Simulation summary

At the PBEsol level, Co2Ir3Al4 [#47] shows an atomic volume of 16.2 Å³ per atom.
At the PBEsol level, HfZrTi4Mo2C6 [Pm] shows an atomic volume of 11.9 Å³ per atom.
According to r2SCAN, ordered Sc0.4Al0.4Ga0.2N [#166] has an atomic volume of 9.7 Å³ per atom.
According to PET-MAD-S 1.6 (machine-learned potential), SnGe2STe2 [#164] (at 2 GPa) has an atomic volume of 25.1 Å³ per atom.
According to PET-OMat-S (machine-learned potential), V3Se4 [#2] has an atomic volume of 18.0 Å³ per atom. Measurements on V3Se4 (C2/m) find a volume of 18.24 Å³/atom (diffraction).
According to revTPSS, Ga4AlN2As3 [#160] (at 10 GPa) has an atomic volume of 16.2 Å³ per atom.
According to PBEsol, Sn2Mn3S3Se2 [#160] has an atomic volume of 25.2 Å³ per atom.
According to TM, BaReF6 [#166] has an atomic volume of 14.6 Å³ per atom.
According to SOGGA, ZrCu2Sn [P63/mmc] (-2.4% biaxial strain in the (0001) plane) has an atomic volume of 15.9 Å³ per atom.
At the r²SCAN+D4 level, C4Br6 [#166] (at 4.5 GPa) shows an atomic volume of 21.3 Å³ per atom.
According to SevenNet-l3i5 (machine-learned potential), CsTlTcFCl5 [#44] has an atomic volume of 30.6 Å³ per atom.
At the PBEsol level, RhTi7 [Fm-3m] shows an atomic volume of 16.0 Å³ per atom.
At the HSE06 level, MnCoZn2 [#139] (at 3 GPa) shows an atomic volume of 13.4 Å³ per atom.
At the HSE06 level, Al5Sb3Se3 [#25] (+1.6% uniaxial strain along [010]) shows an atomic volume of 28.7 Å³ per atom.
According to PBEsol, ScNbO4 [#115] has an atomic volume of 10.4 Å³ per atom.
According to r2SCAN, CdZn4Se4Te [R3m] has an atomic volume of 25.0 Å³ per atom.